Relaxed structures from a DFT study of cubic ZnS (F-43m) with Cl on 6.25% of the S sites (1.6×10²¹ cm⁻³); periodic array of neutral dopants, at the undoped r2SCAN lattice

They can include metastable forms, forms that only their symmetry keeps from distorting, and reference structures, such as a clean host or a free molecule. Many lattices were held, and may come from another functional.

A doped cell (Zn16S15Cl), relaxed in r2SCAN on the undoped crystal's lattice:
{"group": "I-43m", "cell": {"a": 10.78}, "sites": [["Cl", "2a", 0, 0, 0], ["S", "6b", 0, 0, 0.5], ["S", "24g", 0.0017, 0.2507, 0.2507], ["Zn", "8c", 0.1358, 0.1358, 0.8642], ["Zn", "24g", 0.1238, 0.3756, 0.6244]]}
